Calculated properties

crystal	symmetry	system	theory	remark	result	observed
CsRbGeBr2Cl2	I4mm	-	LDA	-	single-crystal elastic constant C13 12.69 GPa; single-crystal elastic constant C33 50.83 GPa; single-crystal elastic constant C44 1.13 GPa; Poisson's ratio (Hill) 0.380; aggregate compressional wave velocity VP 2.924 km/s; transverse sound velocity vt of the polycrystalline aggregate 1.289 km/s	-
tetragonal Ga2AlP3 (gallium aluminum phosphide)	I-4m2	-	GFN1-xTB (tight binding)	-	atomic volume 22.1 Å³ per atom	-
trigonal intermetallic PtNiCuAl3	P3m1	+1.2% axial strain in the [1-100] direction	EAM (force field)	-	atomic volume 13.6 Å³ per atom	-
HfPt2Si2	I4/mmm	-	r2SCAN	without LO-TO splitting	top zone-centre optical mode 559 cm⁻¹	-
AlB2P3	P3m1	at 4 GPa	PBE0-1/3	-	atomic volume 13.8 Å³ per atom	-
hexagonal LiBaAs (lithium barium arsenide)	P6_3/mmc	-	PBEsol	-	incompressibility 39 GPa	-
orthorhombic platinum monosilicide	-	-1% axial strain in the [001] direction	r2SCAN	-	atomic volume 15.0 Å³ per atom	unstrained PtSi (Pnma): volume 14.79 Å³/atom (diffraction)
tetragonal intermetallic Mg2ScSn	P4/mmm	-1.2% biaxial strain parallel to (001)	CHGNet 0.3.0 (machine-learned potential)	-	elastic strain energy 0.691 meV per atom; average in-plane stress (tensile positive) -0.402 GPa	-